Calculated properties

Crystal, Space group, Case, Theory, Remark, Result, measured
GaAl5P3As3, P3m1, -, GGA-PBEsol, -, aggregate shear-wave velocity VS 3.594 km/s; θD from the mean sound velocity 427.6 K, -
hafnium oxide, P42/mnm, cell parameters taken from TiO2, GGA-PBEsol, -, "calculated direct gap Eg,dir 4.058 eV", unstrained HfO2 (phase not stated): smallest direct gap 5.9 eV
ZrSSe, -, 2D form, GGA-PBEsol, -, mean nearest-neighbor separation 2.589 Å; thickness excluding van der Waals radii 3.238 Å; length of lattice vector a 3.682 Å; cell parameter along the b axis 6.374 Å; average distance from the Zr site to its 6 nearest neighbors 2.611 Å, -
Ni3Au intermetallic, R-3m, shear strain of +2.25% between the [1-100] and [11-20] directions, GGA-PBEsol, -, mean nearest-neighbor separation 2.463 Å; minimum first-shell distance around Ni 2.413 Å; longest Ni bond length in the first coordination shell 2.713 Å, -
NbW3Se4Te4, P3m1, -, r2SCAN+rVV10, -, cell volume per atom 23.5 Å³/atom, -
magnesium cadmium zinc telluride (MgCdZnTe3), P3m1, -, PET-OMAD-S+D3(BJ) (machine-learned potential), without LO-TO splitting, highest phonon wavenumber at q = 0 (without LO–TO splitting) 292 cm-1, -
TiNiAl2 intermetallic, I4/mmm, -, LDA, -, magnetic moment per atom 0.00 μB/atom, -
zinc manganite, Imma, "(001) in-plane biaxial strain of +1%, no out-of-plane cell relaxation", GGA-PBE, -, mean nearest-neighbor separation 1.968 Å; minimum first-shell distance around O 1.921 Å; longest O bond length in the first coordination shell 2.212 Å, -
hafnium titanium tungsten nitride (HfTi2W3N6), P3m1, biaxially strained by +2% in the (0001) plane, GGA-PBEsol, -, density of electronic states g(E) within roughly 0.4 eV on either side of the Fermi level 0.398 states/eV per atom; strain energy per atom 15.17 meV/atom; ⟨σ∥⟩ (tension positive) 11.89 GPa, -
Mg4CBr4, I4/mmm, -, PET-OMat-S (machine-learned potential), -, ΔEf -0.75 eV per atom, -
InGaAsP, Cm, biaxially strained by -3% in the (010) plane, HSE06@PBE, -, "calculated direct gap Eg,dir 0.853 eV", -
scandium tantalate, P-4m2, -, LAK, doubtful, CBM effective mass 0.78 m0, -
ZrSiC2, Cm, -2% strain applied along the [001] axis, GGA-PBE, -, longest Si bond length in the first coordination shell 2.023 Å; average strain perpendicular to the loading direction 0.375 %, -
Ni3Ga4B3O15, P1, -, PBE+U, -, "calculated Eg sampled on the k-grid (possibly larger than the full-zone gap, set to 0 when less than 0.1 eV) 0.00 eV", -
WMo3S8, P-6m2, -, GGA-PBE, -, calculated band gap 0.88 eV, -
Sn3SeTe2, P-3m1, +1.2% biaxial strain in the (0001) plane, GGA-PBE, without LO-TO splitting, highest phonon wavenumber at q = 0 (without LO–TO splitting) 139 cm-1, -
HfSi3O8, P2, biaxially strained by -1.5% in the (001) plane, HSE06@PBE, -, "calculated direct gap Eg,dir 6.874 eV", -
B2 RhAl, Pm-3m, -, LDA, doubtful, Fermi velocity averaged over the Fermi surface 5.341 10⁵ m/s, -
InGa3Al2P6, Pm, +1% uniaxial strain along [010], GFN1-xTB (tight binding), -, strain energy per atom 0.673 meV/atom; uniaxial normal stress (compression negative) 0.953 GPa, -
vanadium diselenide, -, "2D form, in-plane εxx = εyy = -1%", GGA-PBE, -, calculated band gap 0.17 eV, -
strontium hafnium iron oxide (Sr2HfFeO6), Fm-3m, "(001) in-plane biaxial strain of +1.6%, no out-of-plane cell relaxation", AM05, -, density of electronic states g(E) within roughly 0.2 eV on either side of the Fermi level 0.405 states/eV per atom; spin polarisation in the vicinity of the Fermi level -94.05 %; maximum spin magnetic moment on a single atom 1.748 μ_B, -
Sn3SiGe4, R3, biaxially strained by -1% in the (0001) plane, GGA-PBE, -, cell volume per atom 24.7 Å³/atom, -
cadmium chloride, P42/nmc, -, r2SCAN+D3(BJ), -, cell volume per atom 24.5 Å³/atom, CdCl2 (R-3m): volume 24.94 Å³/atom (diffraction)
Sr2ZrTiO6, Amm2, -, rigid-ion Morse (force field), doubtful, cell volume per atom 13.2 Å³/atom, -
IrSn2 intermetallic, Fm-3m, -, SevenNet-l3i5 (machine-learned potential), without LO-TO splitting, highest phonon wavenumber at q = 0 (without LO–TO splitting) 93 cm-1, -
gallium aluminum arsenide (GaAl5As6), Cm, -, LDA, -, "calculated direct gap Eg,dir 1.353 eV", -
NbOS, Cmmm, -, revTPSS, -, density of electronic states g(E) within roughly 0.2 eV on either side of the Fermi level 0.476 states/eV per atom, -
rhombohedral Sb, R-3m, "-2.25% biaxial strain in the (10-10) plane, other dimensions held", GGA-PBEsol, -, mean nearest-neighbor separation 2.905 Å; minimum first-shell distance around Sb 2.905 Å; longest Sb bond length in the first coordination shell 3.238 Å, -
rock-salt CdTe, Fm-3m, -, MACE-MPA-0 (machine-learned potential), -, cell volume per atom 29.0 Å³/atom, CdTe (F-43m): volume 34.01 Å³/atom (diffraction)
MnAg3 intermetallic, Pmm2, -, PET-OMat-S (machine-learned potential), -, VRH shear modulus G 27.46 GPa; VRH-averaged elastic modulus E 74.44 GPa; Poisson's ratio (Voigt–Reuss–Hill average) 0.355; isotropic aggregate VP 3.669 km/s; aggregate shear-wave velocity VS 1.738 km/s; θD from the mean sound velocity 225.2 K, -
Al4PAs2Sb, Aem2, -, GFN1-xTB (tight binding), -, incompressibility 70 GPa, -
lanthanum yttrium oxide, P-3m1, shear strain of +2.25% between the [11-20] and [1-100] directions, GGA-PBE, -, "calculated direct gap Eg,dir 3.682 eV", -